Compound & Space group & Functional & Result & experiment \\
\hline
V3RuIr2 intermetallic & P4/mmm & r2SCAN & mean Bader effective charge Q_B of V 1.17 e; mean Bader effective charge Q_B of Ru -1.06 e; mean Bader effective charge Q_B of Ir -1.22 e & - \\
ordered YNbGe0.5Si0.5 & P4mm & r2SCAN & number of electrons in occupied 4d states per Y atom 2.1; barycentre of the filled part of the Y 4d band referenced to the Fermi energy -1.83 eV; number of electrons in occupied 4d states per Nb atom 4.3; barycentre of the filled part of the Nb 4d band referenced to the Fermi energy -1.88 eV; number of electrons in occupied 4s states per Ge atom 1.3; barycentre of the filled part of the Ge 4s band referenced to the Fermi energy -8.73 eV & - \\
U4Re7Si6 (uranium rhenium silicide) & Im-3m & r2SCAN & ε′(633 nm) 12; ε″(633 nm) 32 & - \\
NbMn2Pd8 intermetallic & C2/m & r2SCAN & E_f -0.40 eV/atom & - \\
Mg2Pt5ZnB2 (magnesium platinum zinc boride) & P4/mbm & r2SCAN & plasma energy ħω_p 4.59 eV; √⟨v_F²⟩ 5.76 ×10⁵ m/s; figure of merit ρ_0λ 15.3 ×10⁻¹⁶ Ω m²; lowest plasma frequency ω_p 3.31 eV; maximum Drude plasma frequency 6.43 eV; ρ × λ (best axis) 8.98 ×10⁻¹⁶ Ω m² & - \\
AgCo(SeO4)2 & C2/m & r2SCAN+U shifted to the HSE06 gap & theoretical offset of the absorption onset above the band gap 0.22 eV; threshold energy for direct absorption of 10 per micrometer 1.31 eV; optical absorption coefficient for vertical transitions at a wavelength of 589 nm 14 per μm; limiting efficiency of a 0.5-micrometre-thick solar cell based on the direct absorption spectrum 25.4 % & - \\
ZrSeS & P21/m & r2SCAN+rVV10 & bulk modulus −V(∂P/∂V) 27.3 GPa & - \\
pyrite PtN2 & - & r2SCAN & band-gap shift per unit pressure 25.2 meV/GPa; theoretical change in band gap per unit volumetric strain -8.09 eV; theoretical volume deformation potential of the minimum direct band gap -7.65 eV; bulk modulus −V(∂P/∂V) 321 GPa & bulk modulus 354 GPa (X-ray equation of state) \\